Simulation summary

crystal  symmetry  case  theory  remark  mean atomic volume [Å3/atom]  observed
NaLiH$_2$  P4/mmm, No. 123  +1% biaxial strain in the (001) plane  PBE  -  12  -
Sr$_2$HfSnO$_6$  C2/m, No. 12  -  optB88-vdW  -  14  -
Pt$_2$Al$_3$  P$\bar{3}$m1, No. 164  at 4 GPa  r²SCAN  -  16  -
MgHg$_3$Ge$_2$Se$_8$  C2, No. 5  -  PBEsol+D3(BJ)  -  25  -
Ti$_2$VSnSe$_8$  P$\bar{3}$m1, No. 164  -1.2% biaxial strain in the (0001) plane  PBE+D3(BJ)  -  21  -
cubic diamond (C)  -  -  r²SCAN  -  6  volume = 5.67 Å³/atom (293 K, diffraction)
Sb$_2$Te$_3$  Pnma, No. 62  -  LDA  -  32  Sb2Te3 (R-3m): volume = 31.24 Å³/atom (diffraction)
LiTaO3  R-3c  at 4 GPa  LDA  -  10  LiTaO3 (R3c) at ambient pressure: volume = 10.57 Å³/atom (293 K, diffraction)
Sn$_4$SiGe$_5$  Imm2, No. 44  -  MACE-MPA-0 (machine-learned potential)  -  27  -
AgPbSn  Fmmm, No. 69  -  MACE-MPA-0 (machine-learned potential)  -  26  -
Zn2InGa3O8  R-3m  -  LDA  -  11  -
Sn3GeO8  I-42m  -  rigid-ion Morse (force field)  -  11  -
PbGeCSi  P3m1, No. 156  -2.4% biaxial strain in the (0001) plane  PET-OMAD-S (machine-learned potential)  -  19  -
Rb$_2$TaNbO$_6$  Pmm2, No. 25  at 20 GPa  PBE  -  12  -
K$_2$PdF$_6$  Fm$\bar{3}$m, No. 225  -  SevenNet-0+D3(BJ) (machine-learned potential)  -  16  K2PdF6 (P-3m1): volume = 14.68 Å³/atom (diffraction)
MgCdZn$_2$O$_4$  C2, No. 5  C2 order  r²SCAN  -  13  -
ZnGeN2  P-6m2  -  PBE  -  12  ZnGeN2 (Pna21): volume = 11.40 Å³/atom (diffraction)
GaAlNSb  Pmm2  -  LDA  -  18  -
GaAlNP  P3m1  +3% uniaxial strain along [0001]  PBEsol  -  15  -
HfV$_3$Si$_4$  Pm, No. 6  -  rev-vdW-DF2  -  14  -
hexagonal Ge$_2$Sb$_2$Te$_5$  P$\bar{3}$m1, No. 164  at 1.5 GPa  rev-vdW-DF2  -  29  -
Ga2AlSb3  P3m1  P3m1 order with 17% unlike pairs  PBE  -  30  -
CoMgCr$_4$O$_8$  F$\bar{4}$3m, No. 216  -  rigid-ion Morse (force field)  not the ground state  11  -
CsInCl$_4$  P4$_2$/nmc, No. 137  -  PET-OMat-S (machine-learned potential)  -  42  -
KLaZr$_2$O$_6$  I$\bar{4}$2m, No. 121  +2.4% biaxial strain in the (001) plane  PBEsol  -  14  -
Si3C2Ge  I-4m2  -  PBEsol  -  13  -
Si$_5$Ge$_3$Sn$_2$  R3m, No. 160  -  PET-MAD-S 1.6 (machine-learned potential)  -  24  -
IrPtAu$_2$  P$\bar{6}$m2, No. 187  -  MACE-MPA-0 (machine-learned potential)  -  16  -
MgZn$_5$Sb$_4$  P$\bar{4}$2m, No. 111  -  PBE  -  26  -
cesium silver indium chloride double perovskite  -  at 2 GPa  PET-OMat-S+D3(BJ) (machine-learned potential)  -  27  Cs2AgInCl6 (Fm-3m) at ambient pressure: volume = 28.68 Å³/atom (213 K, diffraction)
Sc$_3$InN$_4$  P4/mmm, No. 123  +2% uniaxial strain along [100]  PET-MAD-S 1.6 (machine-learned potential)  -  12  -
3R-WS$_2$  R3m, No. 160  -  LDA  -  17  volume = 17.74 Å³/atom (diffraction)